hexagonal ordered W0.5Mo0.5SeTe (space group P-6m2), neutral tellurium antisite on the tungsten site (Te_W), 24-atom cell, μi = μi(pure element)
functional: rev-vdW-DF2
formation energy: 4.22 eV

rhombohedral GeBiSbTe4 (space group R3m)
functional: HSE06@PBE
computed widest gap near the Fermi level: 0.773 eV
computed gap between filled and empty levels: 0.773 eV
measured: GeBiSbTe4 (trigonal, R-3m): band gap = 0.2 eV

ordered Mg0.8Zn0.2O, (100)-oriented film, film thickness ~9 Å, {211}-oriented with respect to the parent cubic axes
functional: HSE
ionization energy: 5.25 eV

rhombohedral ordered In0.5Ga0.5S (space group R3m), neutral indium antisite on the gallium site (In_Ga), 28-atom cell, μi = μi(pure element)
functional: PBE+D3
remark: doubtful: it includes the strain energy of another functional's geometry
formation energy: 0.21 eV

CaF2, (111)-oriented film, thickness ≈ 9 Å, Cl substituted for the outermost F
functional: MS2
ionization energy: 8.88 eV

NiCu4, (001)-oriented film, film thickness ~11 Å, {311}-oriented with respect to the parent cubic axes
functional: WC
density of states within about 0.2 eV of the Fermi level: 0.505 states/eV per atom

γ-GaSe, 2D slab, number of layers: 1
functional: HSE06@PBE
computed smallest direct gap: 2.959 eV
measured: GaSe (R3m): band gap = 3.5 eV (film, doped, 1 layer, 77 K, Scanning tunnelling spectroscopy)

rhombohedral TaVC2 (space group R-3m)
functional: GGA-PBE
density of states within about 0.4 eV of the Fermi level: 0.420 states/eV per atom

orthorhombic ordered Ba0.5Sr0.5HfO3 (space group Cmmm)
functional: GGA-PBE
mean electron effective mass: 0.50 m_e

tetragonal ordered Hg0.2Mg0.8Te (space group I-4), (100)-oriented surface, 5.1-Å-thick slab
functional: r²SCAN
ionization energy: 5.85 eV

monoclinic ordered Zr0.5Ti0.5O2 (space group C2/m), (100)-oriented surface, 5.1-Å-thick slab
functional: GGA-PBEsol
remark: doubtful: it includes the strain energy of another functional's geometry
surface energy: 1.22 J/m2

tetragonal ordered SrZr0.5Ti0.5O3 (space group I4/m), calcium atom occupying a strontium lattice site (Ca_Sr), 1/8 substitution
functional: r²SCAN
lattice constant a: 5.633 Å
lattice constant c: 8.105 Å
mean distance from the doped site to its 12 nearest neighbours: 2.818 Å
change in volume per atom: -0.717 %

orthorhombic MnNiP (space group Pnma)
functional: DFT-LDA
volume: 10.5 Å³/atom

orthorhombic Fe3NiP2 (space group Pmn21), (100)-oriented surface, 5.3-Å-thick slab
functional: GGA-PBEsol
mean distance to the nearest neighbour: 2.208 Å
distance between the film's outermost nuclei: 3.891 Å
shortest distance between two atoms: 2.172 Å

trigonal Al3PAs2 (space group P3m1), neutral phosphorus vacancy (V_P), 24 atoms/cell
functional: AM05
remark: doubtful: the moment doesn't fit the electron count, so bands are partly filled on this k-mesh
net spin moment of the cell: 0.776 μB
largest spin moment on one atom: 0.041 μB

monoclinic TaSnS2Se2 (space group P2/m), 2D slab, number of layers: 1
functional: PBE+D3(BJ)
computed band gap: 0.00 eV